HSE06+D3 run on Lu2CCl2 [R-3m], sheet, 2 layers finished: ionization potential (IP) = 6.22 eV
r2SCAN+D3(BJ) run on monoclinic diindium trisulfide [Cm], isolated sheet, 1-layer-thick film finished: hole conductivity effective mass (directional harmonic mean) = 0.942 mₑ
optPBE-vdW run on CaLaNiCu [Amm2], (110) surface, 4.3 Å film finished: density of states within about 0.2 eV of the Fermi energy = 1.026 states/eV per atom
DFT-r2SCAN run on tetragonal Au1 In3 Pd4 [P4/mmm], point defect V_In (q = 0) (site 3 of 3), 32-atom cell, μ_i = μ_i(pure element) (remark: doubtful) finished: ΔE_f = 1.27 eV
DFT-r2SCAN run on monoclinic tungsten diphosphide [C2/m], point defect Ta_W, 1 of 12 replaced finished: density of states within about 0.4 eV of the Fermi energy = 0.319 states/eV per atom
HISS run on tetragonal Mo1 Sb1 Ti2 [P4/mmm], (110) slab, 9.6 Å thin film (remark: doubtful: it includes the strain energy of another functional's geometry) finished: specific surface energy = 1.57 J m⁻²
r2SCAN+rVV10 run on orthorhombic silicon monoselenide [Cmc21] finished: cell volume per atom = 24.4 A^3/atom
rVV10 run on Hf2TaSe3Te3 [Cm], neutral Te vacancy (next to 2 Hf and 1 Ta), 27-atom cell finished: density of states within about 0.4 eV of the Fermi energy = 0.504 states/eV per atom
HSEsol run on tetragonal F1 H5 Rb2 Si1 [I4mm], (100) slab, 11.4 Å thin film finished: calculated VBM–CBM gap = 3.54 eV
DFT (LDA) run on orthorhombic ordered W0.1875Mo0.8125 [Amm2], point defect Mo_W (q = 0) (next to 7 Mo and 1 W), calculated in a cell of 32 atoms finished: density of states within about 0.4 eV of the Fermi energy = 0.669 states/eV per atom
PBEsol+D3 run on monoclinic As1 In3 P2 [C2], (100) slab, 12.6 Å thin film finished: calculated minimum direct band gap = 0.911 eV
DFT-r2SCAN run on monoclinic Br1 F2 Hg1 Rb1 [P21/m], (010) slab, 9.7 Å thin film finished: specific surface energy = 0.17 J m⁻²
MACE-MPA-0 (machine-learned potential) run on RbTlI2 [R3m] finished: bulk modulus = 12 GPa
DFT-r2SCAN run on monoclinic Nb2 O8 Ti1 Zn1 [P2], point defect Ti_Nb (q = 0) (4-fold site), calculated in a cell of 24 atoms finished: average outward displacement of the defect's nearest neighbors = -0.021 Å, maximum change in position of a host atom = 0.093 Å
DFT-PBEsol run on Au2 Mg4 Pd1, (0001)-oriented film, thickness t ≈ 15 Å (ordered-cell indices) finished: a-axis length = 4.515 Å, mean nearest-neighbour (NN) spacing = 2.743 Å, thickness t measured between outermost atomic centres = 12.75 Å
SCAN+rVV10 run on monoclinic ordered MoS0.5Te1.25Se0.25 [Pm] finished: mixing energy relative to Mo2STe3 and Mo2SSe3 in the Pmn21 structure = 1.192 meV per atom
DFT-r2SCAN run on Nb2Pt9Al [P4/mmm] finished: density of states within about 0.4 eV of the Fermi energy = 0.695 states/eV per atom
DFT-r2SCAN run on Ca3Cd4 [Immm] finished: cell volume per atom = 28.1 A^3/atom
HSE06+D3 run on gamma′-gallium monoselenide, isolated sheet, 3-layer finished: calculated VBM–CBM gap = 2.17 eV; vs experiment: GaSe (P-6m2): optical gap 2.4 eV (film, 2 layers, photoluminescence)
mBJ run on monoclinic Cd2 Nb1 O7 Ta1 [Cm] finished: effective mass of electrons = 2.36 mₑ
DD-PBE0 run on orthorhombic B1 C2 F2 Li1 O4 [Cmcm], point defect Cl_O (site 1 of 2), 1 of 16 replaced finished: calculated energy gap between occupied and unoccupied states = 5.410 eV, M_tot per cell = 1 μ_B, maximum site-projected spin moment = 0.299 μ_B
DFT-r2SCAN run on tetragonal N4 O1 Ti8 [P-4m2], point defect Cl_N (site 2 of 3), 1 of 8 replaced finished: density of states within about 0.4 eV of the Fermi energy = 0.613 states/eV per atom
r2SCAN+D3(BJ) run on monoclinic As1 S6 Sb3 [P21/m] finished: a-axis length = 11.38 Å, lattice constant b = 3.758 Å, cell parameter along the c axis = 11.79 Å
vdW-DF3-opt2 run on SrBiF5 [C2/c], (110) surface, 8.4 Å film (remark: doubtful: it includes the strain energy of another functional's geometry) finished: specific surface energy = 0.50 J m⁻²
PBEsol+DMFT run on hexagonal Ni1 Si1 Ta1 [P-62m], point defect As_Si (next to 3 Ni and 6 Ta), 11.1% As doping finished: largest persistent d-electron local moment in the paramagnet = 0.054 μ_B, instantaneous d-shell moment (maximum over sites) = 1.017 μ_B
PET-OMat-S (machine-learned potential) run on Hf5Fe4Zn [P4/mmm], (101) surface, 12.2 Å film finished: specific surface energy = 2.28 J m⁻²
DFT-r2SCAN run on triclinic Al3 B1 N1 P3 [P1] finished: a-axis length = 3.502 Å, lattice constant b = 6.096 Å, cell parameter along the c axis = 6.173 Å, ρ = 2.647 g/cc, mean nearest-neighbour (NN) spacing = 1.986 Å, avg. distance from P to its 3 NNs = 2.217 Å
DFT-r2SCAN run on rhombohedral ordered Ba0.5Sr0.5TlI3 [R3] finished: cell volume per atom = 50.3 A^3/atom
HISS run on monoclinic Cd1 K2 S4 Sn1 [C2], (100) slab, 10.6 Å thin film finished: calculated minimum direct band gap = 3.407 eV
DFT-r2SCAN run on monoclinic Cu6 Ga6 Y1 [C2/m] finished: density of states within about 0.4 eV of the Fermi energy = 0.238 states/eV per atom
DFT-PBEsol run on orthorhombic Au2 Se4 Sn1 Sr1 [I222] (remark: doubtful) finished: effective mass of electrons = 0.37 mₑ
DFT-r2SCAN run on monoclinic N2 Ti1 Zr2 [C2/m], (010) slab, 4.6 Å thin film finished: density of states within about 0.2 eV of the Fermi energy = 0.462 states/eV per atom